Computed values

1. CaNiSn [P4/nmm, No. 129]: r²SCAN V/N 22 Å3/atom
2. K₂UO₂I₄ [C2/m, No. 12]: r2SCAN+rVV10 V/N 34 Å3/atom
3. Rb2CeNpN4 [P2/m]: r²SCAN V/N 18 Å3/atom
4. La₆Ru₂Ge [C2/c, No. 15]: r²SCAN V/N 30 Å3/atom
5. La₃Pd₂Sn₂ [Pbcm, No. 57]: r²SCAN V/N 27 Å3/atom
6. C12H8Cl2FeN4 [P21/c]: r2SCAN+rVV10 V/N 11 Å3/atom
7. LaBiAl₂O₆ [Imm2, No. 44]: r²SCAN V/N 11 Å3/atom
8. Sc₄Pt₃Sn [R3̄m, No. 166]: r²SCAN V/N 19 Å3/atom
9. MnFe5Al6 [Cmmm]: r²SCAN V/N 13 Å3/atom
10. BaSr₂TcO₆ [Pc, No. 7]: r²SCAN V/N 15 Å3/atom
11. Tl₂PbCr₂O₈ [R3̄m, No. 166]: r²SCAN V/N 16 Å3/atom
12. Pt₉ZnSn₂ [P4/mmm, No. 123]: r²SCAN V/N 16 Å3/atom
13. HfRu₂Zn [P4/mmm, No. 123]: r²SCAN V/N 15 Å3/atom
14. Ag4SF2 [P2/m]: r²SCAN V/N 18 Å3/atom
15. BaMg₂N₂ [I4/mmm, No. 139]: r²SCAN V/N 16 Å3/atom
16. Cs5AgO2Se [P4/mmm]: r2SCAN+rVV10 V/N 37 Å3/atom
17. MgSnP₂O₇ [P2₁/c, No. 14]: r²SCAN V/N 13 Å3/atom
18. Fe₃PdPt₆ [P2₁/m, No. 11]: r²SCAN V/N 14 Å3/atom
19. columbite-type cadmium metavanadate: r²SCAN V/N 11 Å3/atom [experiment: CdV2O6 (C2/m): volume 12.01 Å³/atom (diffraction)]
20. SrAg₃In [Cm, No. 8]: r²SCAN V/N 24 Å3/atom
21. K₃BiHg₂O₆ [C2/m, No. 12]: r²SCAN V/N 17 Å3/atom
22. Ca2MgZn3Al4 [P-4m2]: r²SCAN V/N 20 Å3/atom
23. Ti₃TaZn [C2/m, No. 12]: r²SCAN V/N 17 Å3/atom
24. Nb₄SnB₂As [P6̄m2, No. 187]: r²SCAN V/N 16 Å3/atom
25. CuAgAuAl [F4̄3m, No. 216]: r²SCAN V/N 15 Å3/atom
26. Sc₆Ru₅Rh [Immm, No. 71]: r²SCAN V/N 16 Å3/atom
27. Ta₃Mn₈Zn [P3m1, No. 156]: r²SCAN V/N 14 Å3/atom
28. Ba₂ErSbO₆ [Fm3̄m, No. 225]: r²SCAN V/N 15 Å3/atom [experiment: volume 14.80 Å³/atom (diffraction)]
29. Sr₃Pb₃Cu₃O₈Cl [Pm, No. 6]: r2SCAN+U+rVV10 V/N 16 Å3/atom
30. Rb₂NaAsF₆ [Fm3̄m, No. 225]: r²SCAN V/N 16 Å3/atom
31. Rb4Ce3ScTe8 [R-3m]: r2SCAN+rVV10 V/N 38 Å3/atom
32. KBaPuO₄ [I4mm, No. 107]: r2SCAN+U V/N 18 Å3/atom